Computed values

| compound | space group | system | method | remark | result | observed |
|---|---|---|---|---|---|---|
| TiZrS3Se | Cm, monoclinic | in the HfZrS3Se lattice | HSE06+D3(BJ) | - | theoretical minimum direct band gap 1.046 eV | - |
| MgNiTh2N4 | Pmm2, orthorhombic | - | GGA-PBEsol | - | electronic density of states near the Fermi level (within about 0.2 eV) 0.254 states/eV per atom; isotropic shear modulus μ (Hill approximation) 33.70 GPa; E_VRH 91.79 GPa; Poisson's ratio (Voigt–Reuss–Hill average) 0.362; polycrystalline longitudinal elastic wave velocity v_l 4.267 km/s; v_t (polycrystal) 1.984 km/s | - |
| Sr4BaS5 | I4/mmm | - | SOGGA11 | - | directionally averaged hole effective mass (harmonic mean) 0.583 m_0 | - |
| AuNi3 | Pm-3m | - | MS-B86bl | - | net magnetization 0.53 μB per atom | Ni0.75Au0.25 (alloy, Fm-3m): saturation moment per atom = 0.32 μB (quenched solid solution, from saturation magnetisation extrapolated to 0 K) |
| MgCd2ZnTe4 | Pmm2, orthorhombic | - | r2SCAN-L | - | V/N 33.2 Å^3/atom | - |
| NbPt2 | Immm | -1.6% biaxial strain in the (001) plane | PET-MAD-S 1.6 (machine-learned potential) | - | lowest optical phonon frequency at Γ (imaginary shown as negative) 104.9 1/cm | - |
| Pd4S | P-42_1c, tetragonal | uniaxially strained by +2% along [110], zero transverse strain | LDA | - | electronic density of states near the Fermi level (within about 0.2 eV) 0.557 states/eV per atom | - |
| ZrGeO4 | I41/amd | -0.5% biaxial strain in the (001) plane | r²SCAN | - | lowest optical phonon frequency at Γ (imaginary shown as negative) 102.5 1/cm; average lattice thermal conductivity at room temperature 14.04 W/mK; basal-plane (⊥ c) lattice thermal conductivity at room temperature 13.39 W/mK; lattice thermal conductivity κ_L along c at room temperature 15.34 W/mK; directionally averaged lattice thermal conductivity at room temperature without isotope scattering 14.27 W/mK | - |
| MgTa2O6 | C2/m, monoclinic | - | N12 | doubtful: the cells may differ in a second way, such as a distortion that only some of them made, so their differences needn't come from the stated change | mean high-frequency relative permittivity 3.990 | - |
| YFe2SiP | I4mm, tetragonal | - | HISS | - | second-order elastic constant C33 243.8 GPa; second-order elastic constant C44 125.8 GPa; Poisson's ratio (Voigt–Reuss–Hill average) 0.185; polycrystalline longitudinal elastic wave velocity v_l 7.411 km/s; v_t (polycrystal) 4.606 km/s; Θ_D (elastic) 630.7 K | - |
| BaSi2 | P4_332, cubic | +0.5% [001] uniaxial strain | evGW0@r2SCAN | doubtful | theoretical minimum direct band gap 0.318 eV | BaSi2 (Pnma): smallest direct gap = 1.39 eV (film, 500 nm, 295 K, direct absorption edge from photocurrent spectrum) |
| LiYAuIn | F-43m, cubic | - | HSE | - | theoretical band gap E_g 0.23 eV | - |
| Rb2AuH5 | I4mm, tetragonal | - | PBEsol+D3 | without LO-TO splitting | highest Γ-point phonon frequency 2031 1/cm | - |
| WGe2 | I4/mmm, tetragonal | +1.5% [100] uniaxial strain | r2SCAN+SOC | - | electronic density of states near the Fermi level (within about 0.2 eV) 0.211 states/eV per atom; avg. Fermi velocity v_F 4.446 10⁵ m/s; strain energy 3.040 meV per atom; uniaxial tensile stress (negative in compression) 4.343 GPa | - |
| Hf2N2S | P63/mmc | - | HSE | - | theoretical minimum direct band gap 2.957 eV; directionally averaged hole effective mass (harmonic mean) 0.424 m_0 | - |
| ZnCdHg2Te4 | P-42m, tetragonal | - | PET-OMAD-S+D3(BJ) (machine-learned potential) | - | heat of formation -0.16 eV/atom | - |
| AgSnGaF6 | P3, trigonal | biaxially strained by -3% in the (0001) plane | GGA-PBEsol | - | lowest optical phonon frequency at Γ (imaginary shown as negative) 71.22 1/cm; mean high-frequency relative permittivity 3.280; long-wavelength index of refraction (isotropic average) 1.811; birefringence n_∥ − n_⊥ relative to the optic axis -0.097 | - |
| NbRh2Al3 | P4/mmm, tetragonal | - | PET-OMat-S (machine-learned potential) | - | second-order elastic constant C44 107.4 GPa; Poisson's ratio (Voigt–Reuss–Hill average) 0.281; polycrystalline longitudinal elastic wave velocity v_l 6.269 km/s; v_t (polycrystal) 3.460 km/s; Θ_D (elastic) 469.1 K | - |
| NaGeH3 | R3m | - | r²SCAN | - | V/N 16.4 Å^3/atom | - |
| Pb5S4Se | R3m, rhombohedral | - | LDA | - | theoretical band gap E_g 0.88 eV | - |
| Mg4Se3O | P-43m, cubic | - | MACE-MPA-0 (machine-learned potential) | - | V/N 22.3 Å^3/atom | - |
| CsKCd2AsP | C2/m, monoclinic | - | PET-MAD-S 1.6 (machine-learned potential) | - | isotropic shear modulus μ (Hill approximation) 20.41 GPa; E_VRH 50.14 GPa; highest Γ-point phonon frequency of the simulation cell 280.1 1/cm; E_mix (ref. CsKCd2P2 and CsKCd2As2, both P-3m1) 1.920 meV per atom; Poisson's ratio (Voigt–Reuss–Hill average) 0.228; polycrystalline longitudinal elastic wave velocity v_l 3.610 km/s | - |
| Mg6SSe2Te3 | Pm | +2.4% biaxial strain in the (100) plane | PET-OMAD-S (machine-learned potential) | - | V/N 29.4 Å^3/atom | - |
| BaSrZnGe | Amm2, orthorhombic | - | r2SCAN+D3(BJ)-ATM+SOC | - | heat of formation -0.47 eV/atom | - |
| TaWSe2Te2 | P-6m2, hexagonal | - | r²SCAN | - | electronic density of states near the Fermi level (within about 0.2 eV) 0.640 states/eV per atom | - |
| Mg4ZnS3Se2 | Cm, monoclinic | - | HSE | - | highest Γ-point phonon frequency of the simulation cell 360.0 1/cm; E_mix (ref. Zn5S3Se2 and Mg5S3Se2, both Cm) 9.367 meV per atom | - |
| AgBeAs | P63/mmc | - | GGA-PBEsol | - | lowest optical phonon frequency at Γ (imaginary shown as negative) -47.24 1/cm | - |
| BaNiBiO6 | P312, trigonal | in the BaPtBiO6 lattice | r2SCAN+rVV10 | - | net magnetization 0.11 μB per atom | - |
| Ti3Rh2NiGaAl2 | Amm2, orthorhombic | - | GGA-PBEsol | - | heat of formation -0.73 eV/atom | - |
| Ta2Ru3VN6 | P-6m2 | on the lattice of Ta2Nb3VN6 | LDA | - | electronic density of states near the Fermi level (within about 0.4 eV) 0.815 states/eV per atom | - |
| Ga4NAs2P | P3m1, trigonal | - | r²SCAN | - | V/N 19.2 Å^3/atom | - |
| Sc3SeTe2 | Immm | - | LDA | - | electronic density of states near the Fermi level (within about 0.2 eV) 0.612 states/eV per atom | - |